DFT (r2SCAN) run on In3Cu12Fe [P4/mmm], uniaxial strain ∥ [100]: +3% finished: volume = 13.4 Å³ per atom
MACE-MPA-0 (machine-learned potential) run on Mo (molybdenum) [P63/mmc] finished: volume = 16.2 Å³ per atom; vs expt.: Mo (Im-3m): volume 15.59 Å³/atom (diffraction)
DFT (r2SCAN) run on Pb2KRbSb2 [P3m1] finished: volume = 39.6 Å³ per atom
r²SCAN+D3(BJ) run on N2O (dinitrogen oxide) [Pnma], at 6 gigapascals finished: volume = 11.1 Å³ per atom
DFT (PBEsol) run on SrY2S3 [P-3m1], P3m1 order with 33% unlike pairs finished: volume = 22.0 Å³ per atom
DFT (r2SCAN) run on ZnSn5Se5Te [Pmm2] finished: volume = 27.8 Å³ per atom
PET-OMat-S (machine-learned potential) run on GaAlNb4 [Cmmm] finished: volume = 17.5 Å³ per atom
MACE-MPA-0+D3(BJ) (machine-learned potential) run on C6H12Bi2O8 [P-1] (remark: doubtful: it relaxed to a cell whose proportions differ from the given one's by over 8%) finished: volume = 12.0 Å³ per atom
PET-MAD-S 1.6 (machine-learned potential) run on PbCl2F [I4/mmm] finished: volume = 32.8 Å³ per atom
MACE-MPA-0 (machine-learned potential) run on Nb16TiTa [C2/m] finished: volume = 18.2 Å³ per atom
DFT-LDA run on SnSe2 (stannic selenide) [Pbca] finished: volume = 27.1 Å³ per atom; vs expt.: SnSe2 (P-3m1): volume 25.64 Å³/atom (diffraction)
r²SCAN+D3(BJ) run on C2H7N3O2 [P-1], (010) in-plane biaxial strain of -1.2% finished: volume = 7.5 Å³ per atom; vs expt.: unstrained C2H7N3O2 (P-1): volume 7.98 Å³/atom (293 K, diffraction)
MACE-MPA-0 (machine-learned potential) run on CuCoTi2 [P4/mmm] finished: volume = 13.9 Å³ per atom
DFT (r2SCAN) run on cubic perovskite barium metatitanate, (001) in-plane biaxial strain of -1.6% finished: volume = 12.5 Å³ per atom; vs expt.: unstrained BaTiO3 (Pm-3m): volume 12.86 Å³/atom (diffraction)
DFT (r2SCAN) run on Co2SrSiGe [I4mm] finished: volume = 17.1 Å³ per atom
HSEsol+SOC run on TiNb2GeC4 [P3m1] finished: volume = 13.0 Å³ per atom
EAM (force field) run on FeCo3Au3 [Cm] finished: volume = 13.6 Å³ per atom
rev-vdW-DF2 run on PtNbHfS6 [P3m1], (0001) in-plane biaxial strain of -3% finished: volume = 19.2 Å³ per atom
SevenNet-l3i5+D3(BJ) (machine-learned potential) run on β-indium(II) selenide, (0001) in-plane biaxial strain of +1% finished: volume = 30.3 Å³ per atom
DFT (r2SCAN) run on MnPt2Ga [Fm-3m] finished: volume = 14.8 Å³ per atom
r²SCAN+D3(BJ) run on MoTiNbS6 [P3m1], (0001) in-plane biaxial strain of -1% finished: volume = 18.4 Å³ per atom
DFT (PBEsol) run on CoInMgCl6 [P312] finished: volume = 23.7 Å³ per atom
DFT (PBEsol) run on La2BaO4 [Cmcm], uniaxial strain ∥ [100]: -0.75% finished: volume = 17.8 Å³ per atom
hybrid DFT (HSE06) run on NiCoBa2N2 [Pmmm] (remark: doubtful) finished: volume = 19.2 Å³ per atom
WC run on PbO2 (plumbic oxide) [I41/amd] finished: volume = 17.0 Å³ per atom; vs expt.: PbO2 (P42/mnm): volume 13.88 Å³/atom (diffraction)
GFN1-xTB (tight binding) run on GeCSi6 [Cmm2] finished: volume = 20.4 Å³ per atom
HSE06+D3 run on C2N4O4Te3 [C2/c], uniaxial strain ∥ [010]: +2.4% finished: volume = 19.3 Å³ per atom
GFN1-xTB (tight binding) run on Ga4As3Sb [P-4m2] finished: volume = 25.3 Å³ per atom
DFT-LDA run on ZnLiKTe2 [I-4m2] finished: volume = 25.9 Å³ per atom
WC run on AlIn4P4Sb [Imm2] finished: volume = 26.4 Å³ per atom
r²SCAN+rVV10 run on NbMoSe4 [P-3m1] finished: volume = 21.5 Å³ per atom
DFT (r2SCAN) run on La2Y3LuO9 [P3m1], -3.6% uniaxial strain along [0001] finished: volume = 14.1 Å³ per atom